Computed values

[LDA] Ga4PAs3 (010) [No. 8], film thickness 4.0 Å: ionisation energy = 5.43 eV
[PBEsol] ZnSe [I-4m2], neutral H interstitial, under +1.2% of biaxial strain in the (001) plane, 32-atom cell: net spin magnetization integrated over the cell = 0.926 μB, maximum local spin moment = 0.211 μB
[vdW-DF-C09] K4AgAuSb2 [C2/m]: mean atomic volume = 31.7 Å^3/atom
[WC] NaCl-type LaAs (001), film thickness 15.3 Å (remark: doubtful: it includes the strain energy of another functional's geometry): surface energy γ = 0.65 J m-2
[HSE06@PBE] WSe2, sheet: ionisation energy = 5.17 eV
[LDA] graphite (C) [P63/mmc], sheet, 4 layers (remark: without LO-TO splitting): maximum zone-center phonon frequency (no LO-TO splitting) = 1617 cm-1
[MACE-MPA-0 (machine-learned potential)] kieserite-type MgH2SeO5: formation energy from the elements = -1.49 eV per atom; vs experimental value: MgH2SeO5 (phase not stated): formation enthalpy = -1298.2 kJ/mol (powder, 298.15 K, solution calorimetry)
[HSE06@PBE] InGaS3 [R32], (10-10) surface, 3.7 Å film: calculated E_g^dir = 2.965 eV; vs experimental value: bulk InGaS3 (P61): band gap = 2.73 eV (imaging spectroscopic ellipsometry)
[PBEsol+D3] AlGa2N3 [No. 44], neutral vacancy on the Al sublattice (V_Al), 30-atom host supercell: calculated largest energy gap near the Fermi level = 1.667 eV, calculated E_LUMO − E_HOMO = 0.481 eV; vs experimental value: AlGa2N3 (alloy, P63mc): band gap = 4.09 eV (film, photoluminescence peak)
[PBEsol] Ca3SnH2 [Cmcm], (110) surface, 6.9 Å film: work function φ = 2.90 eV
[r2SCAN] Fe4Co [C2/m], (100) surface, 3.5 Å film (remark: doubtful): work function φ = 4.65 eV
[PBE] Sr2N (11-20) [No. 166], film thickness 7.7 Å (remark: doubtful: the gap is so narrow that the bands may be crossed or inverted): calculated E_g = 0.13 eV
[PBE+D3(BJ)] HfSn3Se8 [No. 164], sheet, 3 ML: calculated E_g = 0.29 eV
[PBE] HfZrCu2Si4 [No. 99]: cell parameter a = 3.699 Å, unit-cell parameter c = 9.036 Å
[PBE] WSiC2 [No. 160], Cr dopant on a W site (Cr_W), 1-in-7 replacement: substitution energy E_sub = -0.19 eV
[r2SCAN] ScInN2 (110) [No. 123], film thickness 4.5 Å: E_vac − E_CBM = 3.58 eV